Calculated properties

PBE0-1/3 gives tetragonal KTaN₂ [I4̄2d] a calculated smallest direct gap of 4.965 eV. In the lab, KTaN2 (Pbca) shows a band gap of 2.5 eV (powder, diffuse reflectance). r²SCAN gives PbGe3 [P-4m2] (remark: metallic, and in good metals electrons carry most of the heat; the lattice part leaves out scattering by electrons, so may be too high) a lowest optical phonon at the zone centre (negative if imaginary) of 48.24 cm⁻¹, a mean lattice thermal conductivity at 300 K of 16.17 W/(m K), a lattice thermal conductivity across the c axis at 300 K of 17.33 W/(m K), a lattice thermal conductivity along the c axis at 300 K of 13.84 W/(m K) and a mean lattice thermal conductivity at 300 K with a single isotope of each element of 16.76 W/(m K). GGA-PBEsol predicts that α-Rb2Te [Pnma] has a mean electronic relative permittivity of 4.093 and a long-wavelength refractive index (mean over directions) of 2.023. r2SCAN+D4 gives orthorhombic Al₄GaN₅ [Immm] (remark: without LO-TO splitting) a highest zone-center phonon frequency of 808 cm-1. r²SCAN gives tetragonal AgLaCoAl₂ [P4/mmm] a density of states within about 0.2 eV of the Fermi level of 0.572 states/eV per atom. r²SCAN gives orthorhombic CaBi₂ [Cmcm] (remark: without LO-TO splitting) a highest zone-center phonon frequency of 164 cm-1. HSE06 predicts that TiS [P63/mmc] has a formation energy of -1.5 eV/atom. In the lab, it shows a formation enthalpy of -65 kcal/mol (298 K). r²SCAN gives CdAl4P4Te [R3m] (-2% uniaxial strain along [11-20]) (remark: without LO-TO splitting) a highest zone-center phonon frequency of 456 cm-1. LDA predicts that monoclinic I₂Cl [C2] has a highest zone-centre vibration of the computed cell of 247.5 cm⁻¹. HSE06 predicts that tetragonal ScNb₂Ru₃ [P4/mmm] (remark: doubtful: it includes the strain energy of another functional's geometry) has a formation energy of -0.6 eV/atom. GGA-PBEsol predicts that TaB2 [I41/amd] has a volume of 9 Å³/atom. In experiments on TaB2 (P6/mmm), the volume is 8.98 Å³/atom (diffraction). r²SCAN gives WHfTiO6 [P312] a lowest optical phonon at the zone centre (negative if imaginary) of 79.72 cm⁻¹.